Ni$_{2}$PtFe$_{2}$ (R$\bar{3}$m) / PBEsol / formation enthalpy: 0.02 eV/atom
Pb$_{6}$CdSe$_{2}$Te$_{5}$ (R3m) / MACE-MPA-0 (machine-learned potential) / formation enthalpy: -0.32 eV/atom
AlB$_{5}$N$_{3}$As$_{3}$ (Cm) / PET-OMAD-S (machine-learned potential) / formation enthalpy: -0.19 eV/atom
IrV2RuO6 (R3) / r2SCAN+rVV10 (remark: doubtful: it includes the strain energy of another functional's geometry) / formation enthalpy: -1.80 eV/atom
W$_{5}$HfN$_{6}$ (C2/m) / PBEsol / formation enthalpy: -0.37 eV/atom
GaScCu$_{2}$O$_{4}$ (P$\bar{3}$m1) / MACE-MPA-0 (machine-learned potential) / formation enthalpy: -1.97 eV/atom
TaRbCs$_{2}$S$_{8}$ (I$\bar{4}$2m) / LDA / formation enthalpy: -0.97 eV/atom
ordered Zr$_{0.5}$Ti$_{0.5}$Si (P2$_{1}$/m) / LAK (remark: doubtful: it includes the strain energy of another functional's geometry) / formation enthalpy: -0.76 eV/atom
Ni$_{4}$Ti$_{3}$ (R$\bar{3}$) / PBE / formation enthalpy: -0.42 eV/atom
Zr$_{2}$YNaO$_{6}$ (Amm2) / r2SCAN (remark: doubtful: it includes the strain energy of another functional's geometry) / formation enthalpy: -3.41 eV/atom
Ta3Te4 (C2/m) / PBE / formation enthalpy: -0.20 eV/atom
IrLaGe (I4$_{1}$md) / PET-OMat-S (machine-learned potential) / formation enthalpy: -0.83 eV/atom
TiCoAl2 (I4/mmm) / SevenNet-0 (machine-learned potential) / formation enthalpy: -0.37 eV/atom
Pb$_{8}$C$_{7}$Ge (P3m1) / rev-vdW-DF2 / formation enthalpy: 1.36 eV/atom
tetragonal FeTe (P4/nmm) / rev-vdW-DF2 / formation enthalpy: -0.04 eV/atom
CrHf$_{3}$N$_{4}$ (C2/m) / optB86b-vdW (remark: doubtful: it includes the strain energy of another functional's geometry) / formation enthalpy: -1.62 eV/atom
CoMg5O6 (P3m1) / PBE / formation enthalpy: -2.29 eV/atom
HfSc$_{2}$CaO$_{6}$ (P4/mmm) / PBE / formation enthalpy: -2.78 eV/atom
ordered Hf$_{0.5}$Ti$_{0.5}$N (P$\bar{6}$m2) / rSCAN / formation enthalpy: -1.90 eV/atom
Al$_{2}$In$_{3}$PSb$_{4}$ (R3m) / MACE-MPA-0 (machine-learned potential) / formation enthalpy: -0.15 eV/atom
ordered CdS$_{0.8}$Se$_{0.2}$ (I$\bar{4}$m2) / LDA / formation enthalpy: -0.67 eV/atom
Co$_{6}$MgGe$_{6}$ (P6/mmm) / PBE / formation enthalpy: -0.23 eV/atom
NiAs-type titanium monoantimonide / PBE / formation enthalpy: -0.46 eV/atom; vs experiment: formation enthalpy -126.6 kJ/mol (powder, 298 K, high-temperature direct synthesis calorimetry)
Mg2HfTiO6 (Fm-3m) / MACE-MPA-0 (machine-learned potential) / formation enthalpy: -2.71 eV/atom